Simulation summary

crystal, space group, theory, remark, formation enthalpy [eV atom⁻¹], expt.
HfTi7N8O4, Imm2, SCAN, doubtful: it includes the strain energy of another functional's geometry, -2.27, -
monoclinic Cd5Zn2STe6, Cm, PET-OMat-S+D3(BJ) (machine-learned potential), -, -0.40, -
tetragonal HfRh, P4/mmm, HSE06, doubtful: it includes the strain energy of another functional's geometry, -1.02, HfRh (Pm-3m): formation enthalpy = -192 kJ/mol (give or take 0.023)
rhombohedral PtCo3Ga4, R3, r2SCAN, -, -0.29, -
rhombohedral RbRhSe2, R-3m, PET-OMat-S (machine-learned potential), -, -0.68, -
orthorhombic Hf2Nb3MoN6, Amm2, r2SCAN, -, -1.29, -
MgLu2S3, P-3m1, TM, -, -1.80, -
tetragonal Ba3V2O6, I4/mmm, PBEsol, -, -2.61, -